Simulation summary

Ag3 Ga2 In1 S5 Se1 in P1, no. 1 by r2SCAN → density 4.913 g/cm3, average nearest-neighbor distance ⟨d$_{NN}$⟩ 2.379 Å, cell length a 5.832 Å, lattice parameter b 5.833 Å, lattice parameter c 16.73 Å, average distance from the In site to its 4 nearest neighbors 2.506 Å
Ca1 Co1 Ir1 Si2 in C2, no. 5 by r2SCAN → density 7.293 g/cm3, average nearest-neighbor distance ⟨d$_{NN}$⟩ 2.446 Å, cell length a 5.655 Å, lattice parameter b 16.89 Å, lattice parameter c 5.715 Å, angle between the a and c axes of the conventional cell 119.6 deg
B2 Ga1 Sb3 in Imm2, no. 44 by HSE06 → density 6.001 g/cm3, average nearest-neighbor distance ⟨d$_{NN}$⟩ 2.331 Å, cell length a 3.874 Å, lattice parameter b 11.71 Å, lattice parameter c 5.571 Å, first-shell ⟨d⟩ at the Sb site 2.304 Å
La4 P2 Se1 V1 in P2/m, no. 10 by r2SCAN (remark: not the ground state) → density 5.370 g/cm3, average nearest-neighbor distance ⟨d$_{NN}$⟩ 3.005 Å, cell length a 7.540 Å, lattice parameter b 4.238 Å, lattice parameter c 7.569 Å, angle between the a and c axes of the conventional cell 107.1 deg
O6 Sb1 Y1 Zn2 in R3, no. 146 by PBEsol → density 6.119 g/cm3, average nearest-neighbor distance ⟨d$_{NN}$⟩ 2.013 Å, cell length a 5.339 Å, lattice parameter c 14.43 Å, average distance from the Y site to its 6 nearest neighbors 2.248 Å
Ag5 Al4 Co1 in P4/mmm, no. 123 by PBEsol → density 7.551 g/cm3, average nearest-neighbor distance ⟨d$_{NN}$⟩ 2.691 Å, cell length a 3.291 Å, lattice parameter c 14.34 Å, average distance from the Ag site to its 8 nearest neighbors 2.735 Å
Co4 In3 Ni3 in P3m1, no. 156 by r2SCAN → density 8.374 g/cm3, average nearest-neighbor distance ⟨d$_{NN}$⟩ 2.522 Å, cell length a 2.802 Å, lattice parameter c 22.06 Å, average distance from the In site to its 12 nearest neighbors 2.994 Å
LaFBr2 in P63/mmc by HSE06+D3 → density 4.815 g/cm3, average nearest-neighbor distance ⟨d$_{NN}$⟩ 2.774 Å, cell length a 4.207 Å, lattice parameter c 14.30 Å, average distance from the Br site to its 6 nearest neighbors 3.118 Å
Ir2 Nb3 in P4/mmm, no. 123 by r2SCAN → density 13.41 g/cm3, average nearest-neighbor distance ⟨d$_{NN}$⟩ 2.791 Å, cell length a 2.852 Å, lattice parameter c 20.19 Å, first-shell ⟨d⟩ at the Nb site 2.909 Å
Pb3 S8 Zn5 in P3m1, no. 156 by r2SCAN → density 5.161 g/cm3, average nearest-neighbor distance ⟨d$_{NN}$⟩ 2.443 Å, cell length a 3.892 Å, lattice parameter c 29.55 Å, average distance from the Zn site to its 4 nearest neighbors 2.361 Å
Ge1 O1 in I4/m, no. 87 by r2SCAN+rVV10 → density 4.386 g/cm3, average nearest-neighbor distance ⟨d$_{NN}$⟩ 1.935 Å, cell length a 9.564 Å, lattice parameter c 2.935 Å, average distance from the Ge site to its 3 nearest neighbors 1.940 Å
Hg1 Ta8 in I4/mmm, no. 139 by r2SCAN → density 16.62 g/cm3, average nearest-neighbor distance ⟨d$_{NN}$⟩ 2.845 Å, cell length a 9.759 Å, lattice parameter c 3.458 Å, average distance from the Hg site to its 14 nearest neighbors 3.092 Å
Li2 Sc1 Te4 Y1 in Imma, no. 74 by r2SCAN → density 4.963 g/cm3, average nearest-neighbor distance ⟨d$_{NN}$⟩ 2.994 Å, cell length a 8.480 Å, lattice parameter b 8.603 Å, lattice parameter c 12.07 Å
MoAu4 in I4/mmm by r2SCAN → density 17.27 g/cm3, average nearest-neighbor distance ⟨d$_{NN}$⟩ 2.834 Å, cell length a 2.834 Å, lattice parameter c 21.17 Å, average distance from the Au site to its 12 nearest neighbors 2.901 Å
CaCuZnGe2 in I-4m2 by r2SCAN → density 5.803 g/cm3, average nearest-neighbor distance ⟨d$_{NN}$⟩ 2.620 Å, cell length a 4.128 Å, lattice parameter c 10.55 Å, average distance from the Ca site to its 16 nearest neighbors 3.260 Å
Fe4 Ge2 Ir1 Pd1 in P$\bar{4}$m2, no. 115 by PBEsol → density 11.01 g/cm3, average nearest-neighbor distance ⟨d$_{NN}$⟩ 2.545 Å, cell length a 3.892 Å, lattice parameter c 6.647 Å, average distance from the Pd site to its 8 nearest neighbors 2.573 Å
Br3 Np1 in P6$_3$/m, no. 176 by PBEsol → density 6.928 g/cm3, average nearest-neighbor distance ⟨d$_{NN}$⟩ 3.003 Å, cell length a 7.787 Å, lattice parameter c 4.352 Å, average distance from the Br site to its 3 nearest neighbors 3.026 Å [measured: density = 6.62 g/cm³ (α, hexagonal), a = 7.917, c = 4.382 Å (diffraction)]
Ga3As2Sb in Immm by r2SCAN → density 6.483 g/cm3, average nearest-neighbor distance ⟨d$_{NN}$⟩ 2.632 Å, cell length a 3.762 Å, lattice parameter b 5.499 Å, lattice parameter c 11.90 Å, average distance from the Ga site to its 6 nearest neighbors 2.744 Å
Ga1 Mn4 Zn1 in Cmmm, no. 65 by r2SCAN → density 8.611 g/cm3, average nearest-neighbor distance ⟨d$_{NN}$⟩ 2.388 Å, cell length a 3.929 Å, lattice parameter c 3.930 Å, average distance from the Zn site to its 14 nearest neighbors 2.647 Å
Ag2TiS3 in Cmc21 by r2SCAN → density 4.437 g/cm3, average nearest-neighbor distance ⟨d$_{NN}$⟩ 2.333 Å, cell length a 11.58 Å, lattice parameter b 6.863 Å, lattice parameter c 6.776 Å, average distance from the Ti site to its 4 nearest neighbors 2.289 Å
Ga3 In1 P4 in P$\bar{4}$m2, no. 115 by r2SCAN → density 4.318 g/cm3, average nearest-neighbor distance ⟨d$_{NN}$⟩ 2.391 Å, cell length a 3.926 Å, lattice parameter c 11.17 Å, average distance from the Ga site to its 4 nearest neighbors 2.375 Å
Pt10 Ta1 Ti1 in C2/m, no. 12 by r2SCAN → density 19.58 g/cm3, average nearest-neighbor distance ⟨d$_{NN}$⟩ 2.726 Å, cell length a 7.829 Å, lattice parameter b 8.001 Å, lattice parameter c 6.217 Å, angle between the a and c axes of the conventional cell 108.3 deg
Ca1 O3 Sn1 in P4/mbm, no. 127 by HSE06 → density 5.466 g/cm3, average nearest-neighbor distance ⟨d$_{NN}$⟩ 2.124 Å, cell length a 5.563 Å, lattice parameter c 4.059 Å, average distance from the Sn site to its 6 nearest neighbors 2.039 Å [measured: Ca1 O3 Sn1 (perovskite type, Pnma): density = 5.572 g/cm³ (X-ray cell volume)]
Mn5In in Cmmm by PBEsol → density 8.751 g/cm3, average nearest-neighbor distance ⟨d$_{NN}$⟩ 2.417 Å, cell length a 3.838 Å, lattice parameter b 10.07 Å, lattice parameter c 3.826 Å, average distance from the Mn site to its 12 nearest neighbors 2.590 Å